Pb3CdRu4O14 in R-3m was studied in r2SCAN+U, where its theoretical bandgap energy equals 0.0 eV.
YPaO4 in C2/m was studied in DFT-r2SCAN, where its theoretical bandgap energy equals 3.1 eV.
NaTaSi2P4 in R3m was studied in DFT-r2SCAN, where its theoretical bandgap energy equals 0.0 eV.
Measurements on Cr3Si (Pm-3n) find a band gap of 0 eV (A15, metallic, no gap). Within DFT-PBEsol, A15 Cr3Si is found to have a theoretical bandgap energy of 0.0 eV.
Mg16Cd7Sb2Te23 in P1 was studied in HSEsol, where its theoretical bandgap energy equals 1.9 eV.
MgBe2P2 in P-3m1 was studied in r2SCAN+rVV10, where its theoretical bandgap energy equals 1.0 eV.
Within DFT-r2SCAN, Sr5Pb3F in I4/mcm is found to have a theoretical bandgap energy of 0.0 eV.
Within DD-r2SCANH with spin-orbit coupling, Cu2SiO3 in Cmc21 is found to have a theoretical bandgap energy of 3.9 eV.
Within DFT-HSE06, In4SnTe4 in Pa-3 is found to have a theoretical bandgap energy of 1.4 eV.
Within DFT-r2SCAN, Ba2Sc2O5 in Ima2 is found to have a theoretical bandgap energy of 3.2 eV.
Within DD-r2SCANH with spin-orbit coupling, Tl2WO6 in P321 is found to have a theoretical bandgap energy of 2.6 eV.
Within DFT-HSE06, Ba5(BO3)3Br in P63 is found to have a theoretical bandgap energy of 4.7 eV.
MgSO3 in R-3 was studied in DFT-r2SCAN, where its theoretical bandgap energy equals 5.3 eV.
Within DFT-HSE06, Pb13TcS14 in R-3 is found to have a theoretical bandgap energy of 0.0 eV.
In the lab, CuGaTeSe (I-42d) shows a band gap of 1.5 eV (film, optical transmittance and reflectance). Within r2SCAN+rVV10, CuGaTeSe in I212121 is found to have a theoretical bandgap energy of 0.6 eV.
CsRbIn2Te4 in I-4 was studied in HSE06+D3, where its theoretical bandgap energy equals 1.8 eV.